Computed values

| Crystal | Symmetry | System | Method | Calculated band gap [eV] | measured |
|---|---|---|---|---|---|
| Bi₄SSe₃Te₂ | R3m | - | HSE06+D3(BJ) | 1.09 | - |
| GeTiO₃ | P4mm | at p = 12 GPa | HSE | 2.59 | - |
| Cd2Be3S3Se2 | Imm2 | - | r²SCAN | 2.27 | - |
| Cu₃FeS₄ | I4̄2m | - | GGA-PBEsol | 0.00 | - |
| Hf₂GeSiO₈ | P2/m | with the lattice vectors of Hf₂SnSiO₈ | GGA-PBEsol | 1.41 | - |
| K₂MoO₄ | Fd3̄m | with the lattice vectors of Ag₂MoO₄ | mBJ | 5.54 | - |
| Pt6Te5S | R32 | on the lattice of Pd6Te5S | HSE | 0.00 | - |
| L12 PtNi3 | Pm-3m | +2% biaxial strain in the (111) plane | TM | 0.00 | - |
| ScInCS | P2/m | uniaxially strained by +1.5% along [001], zero transverse strain | OFR2 | 0.00 | - |
| InNi₂Al | P4/mmm | - | HSE | 0.00 | - |
| Bi-I | - | uniaxial strain ∥ [112̄0]: +1.5% | HSE12s | 0.00 | unstrained Bi (R-3m): smallest direct gap = 0.01 eV (0 K, L-point gap of a semimetal, indirect band overlap) |
| CdZrSi₂O₇ | C2 | uniaxial strain ∥ [100]: -4.5% | ωB97X | 10.63 | - |
| A15-type V₃Ge | - | under +3.38% shear between [001] and [110] | HSE | 0.00 | unstrained V3Ge (A15, Pm-3n): band gap = 0 eV (a metal, no gap) |
| Ag3Cd2AsO6 | C2/m | +3.6% shear strain between [010] and [100] | SCAN | 0.33 | - |
| AgCrTeF2 | P4/mmm | spins up-up-down | HSE | 0.00 | - |
| BaSn₂O₃ | C2/c | at p = 2 GPa | HSE | 1.68 | - |
| GdSc₂ZnN | P4/mmm | at p = 2.5 GPa | HSE | 0.00 | - |
| Au₂CuIn | I4/mmm | - | HSE | 0.00 | - |
| Pb₄CdTe₅ | C2/m | at p = 6 GPa | r2SCANh | 0.58 | - |
| LaBiO₂Te | P2₁/m | - | HSE | 2.13 | - |
| K2NiF4-type Sr₂VO₄ | - | +1.5% (001) biaxial strain | HSE | 0.00 | Sr2VO4 (I4/mmm): band gap = 0.2 eV (film, optical conductivity) |
| scheelite-type CaMoO₄ | - | - | vdW-DF3-opt1 | 3.31 | band gap = 3.87 eV (powder, optical band gap) |
| FeTlO3 | R-3 | +0.75% shear strain between [1-100] and [11-20] | r²SCAN | 0.00 | - |
| ZrTe2O6 | P-3m1 | - | DD-RSH-CAM | 5.77 | - |
| TiCrIrZn | F4̄3m | spin-parallel state | OFR2 | 0.00 | - |
| C8H6N2O2Te4 | P-1 | -3% biaxial strain in the (010) plane | HSEsol | 0.00 | - |
| CSi₃ | P3m1 | - | MS-PBEl | 0.00 | - |
| Al₄S₃Se₂Te | Cm | - | rev-vdW-DF2 | 0.00 | - |
| Pd3In | Pm-3m | +1.6% uniaxial strain along [111], other dimensions held | DFT-LDA | 0.00 | - |
| AuBSe₂ | I4̄2d | - | evGW0@PBEsol | 1.37 | - |
| CoPtPd₂Si₅ | P3m1 | uniaxial strain ∥ [0001]: -3% | HSEsol+SOC | 0.00 | - |
| MoMnAs | P4̄3m | uniaxial strain ∥ [110]: +1.5% | SG4 | 0.00 | - |